Calculated properties

Within DFT (LDA), fcc Cu (remark: doubtful) is found to have a longitudinal speed of sound in a polycrystal of 5.429 km/s, a transverse speed of sound in a polycrystal of 2.595 km/s and an elastic Debye temperature of 392.2 K. In the lab, it shows a longitudinal speed of sound of 4759 m/s (annealed), a transverse speed of sound of 2260 m/s (mean value) and a Debye temperature of 315 K (fcc).
Within DFT-PBE, ordered In0.375Ga0.625Sb [Pm] is found to have a volume of 32.4 Å³ per atom.
LaAgOS [P3m1] (+3.6% uniaxial strain along [1-100]) was studied in DFT-PBE, where its calculated band gap equals 0.24 eV.
Co2PCl [R3m] was studied in rev-vdW-DF2, where its net magnetic moment equals 0.37 μB per atom.
In2AlGaO6 [Cm] (+1.5% biaxial strain in the (001) plane) was studied in PBE0@PBE, where its calculated smallest direct gap equals 4.386 eV.
cubic PbTiO3 [Pm-3m] was studied in PET-OMat-S (machine-learned potential), where its lowest optical phonon at the zone centre (negative if imaginary) equals -191.8 cm⁻¹.
A freestanding sheet of HfSe2 (-1% biaxial strain in its plane) was studied in DFT-PBEsol, where its electron affinity equals 5.55 eV.
Within DFT-PBE, Mn4N [Pm-3m] (remark: doubtful) is found to have a density of states within about 0.2 eV of the Fermi level of 0.929 states/eV per atom, a spin polarisation near the Fermi level of 56.52 % and a largest spin moment on one atom of 3.666 μB. When it is measured, the ordered moment is 3.7 μB (for Mn, 300 K, corner Mn site, neutron diffraction).
Within DFT-r2SCAN, TaTiRu2 [P4/mmm] is found to have a mean Fermi velocity of 3.499 10⁵ m/s.
Within DFT-r2SCAN, full-Heusler MnRu2Ge (remark: not the ground state; without LO-TO splitting) is found to have a highest zone-center phonon frequency of 263 cm⁻¹.
Within rigid-ion Morse (force field), ordered Zr0.5Ti0.5O2 [I-4m2] is found to have a volume of 12.9 Å³ per atom.
Within HSE06@PBE, LiBiO3 [R-3c] (-1% biaxial strain in the (0001) plane) is found to have a calculated smallest direct gap of 1.834 eV. Experimentally, unstrained LiBiO3 (Pccn) has an optical gap of 1.7 eV (diffuse reflectance).
Within DFT-r2SCAN, ordered Zn0.5Cd0.5In2Se4 [C2] (+0.5% uniaxial strain along [001]) is found to have a hole mass (harmonic mean over directions) of 0.345 m_e, an energy relative to the unstrained cell of 0.090 meV/atom and a uniaxial stress, positive in tension of 0.234 GPa.
Within LAK, RuRh [C2] (at 8 GPa) is found to have a density of states within about 0.2 eV of the Fermi level of 0.889 states/eV per atom.
rutile TiO2 (+4.5% shear strain between [100] and [001]) was studied in DFT-PBEsol, where its mean distance to the nearest neighbour equals 1.930 Å, its shortest distance from Ti to its first shell of neighbours equals 1.930 Å and its longest distance from Ti to its first shell of neighbours equals 1.978 Å.
Within DFT (LDA), wurtzite CdS is found to have a volume of 24.1 Å³ per atom. Experimentally, CdS (P63mc) has a volume of 25.12 Å³/atom (diffraction).
Within DFT-PBEsol, ordered In1.5Al0.5BN3 [Cm] (at 5 GPa) is found to have a hole mass (harmonic mean over directions) of 0.429 m_e.
Within MACE-MPA-0 (machine-learned potential), CsInHf2O6 [P4/mmm] (at 3 GPa) (remark: without LO-TO splitting) is found to have a highest zone-center phonon frequency of 745 cm⁻¹.
Within DFT-PBEsol, TaReSe4 [P-6m2] (at 0.5 GPa) is found to have a density of states within about 0.2 eV of the Fermi level of 0.774 states/eV per atom.
Within WC, hcp Ru [P63/mmc] (-3.6% biaxial strain in the (11-20) plane) is found to have a density of states within about 0.2 eV of the Fermi level of 0.760 states/eV per atom, a mean Fermi velocity of 6.755 10⁵ m/s, an energy relative to the unstrained cell of 85.82 meV/atom and a mean in-plane stress, positive in tension of -29.08 GPa.
Within rev-vdW-DF2, ordered GeS0.5Se0.25Te0.25 [Pm] (+1% biaxial strain in the (001) plane) is found to have a hole mass (harmonic mean over directions) of 0.838 m_e, an energy relative to the unstrained cell of 1.220 meV/atom and a mean in-plane stress, positive in tension of 0.846 GPa.
Na2AlBC2 [P-6m2] was studied in PET-MAD-S 1.6 (machine-learned potential), where its bulk modulus equals 99 GPa.
BaMgSe2O7 [Ama2] was studied in DFT-PBEsol, where its calculated smallest direct gap equals 0.633 eV.
Cs3Sb2Cl9 [P-3m1] (on the lattice of Cs3Sb2Br9) was studied in DFT-PBE, where its mean distance to the nearest neighbour equals 2.917 Å and its mean distance from the Cl site to its first shell of neighbours equals 2.710 Å.
Within PET-OMat-S (machine-learned potential), LaZn2 [P6/mmm] (+2.25% shear strain between [1-100] and [0001]) is found to have a lowest optical phonon at the zone centre (negative if imaginary) of 106.7 cm⁻¹.
Within DFT-PBE, ZrSi5N8 [R-3m] is found to have a lowest optical phonon at the zone centre (negative if imaginary) of 96.57 cm⁻¹ and a mean electronic relative permittivity of 6.492.
Mn2Se3O8 [C2/c] was studied in DFT-r2SCAN, where its largest spin moment on one atom equals 4.550 μB.
Within DFT-PBEsol, B1 GeC (remark: without LO-TO splitting) is found to have a highest zone-center phonon frequency of 205 cm⁻¹.
Within DFT-PBE, Nb2O5 [Pmmn] is found to have a volume of 14.3 Å³ per atom. In experiments on Nb2O5 (C2/c), the volume is 11.91 Å³/atom (diffraction).
Within DFT-PBEsol, a freestanding sheet of ordered PdTe0.5Se0.5S (-1% biaxial strain in its plane) (remark: doubtful) is found to have an electron affinity of 3.98 eV.
Within DFT-PBEsol, ordered Na0.5Li0.5NbO3 [R3] is found to have a hole mass (harmonic mean over directions) of 2.544 m_e.
ScPb2NbO6 [Amm2] (-2% biaxial strain in the (100) plane) was studied in DFT (LDA), where its calculated band gap equals 2.71 eV. When unstrained ScPb2NbO6 (alloy, Pm-3m) is measured, the band gap is 3.2 eV (optical absorption edge).